When ZrCl in Fm-3m (no spin) is calculated with r²SCAN, the volume is 18 Å³ per atom. As measured, ZrCl (R-3m) has a volume of 22.37 Å³/atom (diffraction).
We ran r²SCAN on a (101) slab of L10 CuAu (remark: on (101), O next to Cu, H to Au and Cu) and found that its energy of H2O's fragments side by side in r2SCAN is 0.53 eV.
When tetragonal BeCdSi2As4 in I-42m, no. 121 is calculated with HSE, the calculated least direct gap is 0.94 eV, the calculated band gap with spin-orbit coupling is 0.75 eV, the density is 4.67 g/cm³ and the energy above competing phases is 73 meV/atom.
When monoclinic SrAlSiN3 in Cc, no. 9 is calculated with r2SCAN+rVV10, the volume is 12 Å³ per atom.
When CeSiBO5 in P31 is calculated with r2SCAN (on a learned potential's structures, which DFT didn't relax again where its forces were small, with any size correction from that potential's own relaxations), the migration barrier for interstitial Cu along the easiest path is 1.157 eV.
When TiGeO4 in P-421m is calculated with HSE, the calculated band gap is 3.3 eV.
We ran the study of adsorption in HSE06+D4 (starting from r2SCAN's structures) on a (10-11) slab of rhombohedral Tm2MoAl3 intermetallic in R-3m, no. 166 and found that its adsorption energy of OH by HSE06+D4 is -1.95 eV, its adsorption energy of Cl by HSE06+D4 is -2.55 eV and its adsorption energy of Cl less that of OH by HSE06+D4 is -0.60 eV.
We ran r²SCAN on orthorhombic strontium aluminum arsenide Sr3AlAs3 in Cmce, no. 64 and found that its shear modulus is 26 GPa and its Young's modulus is 66 GPa.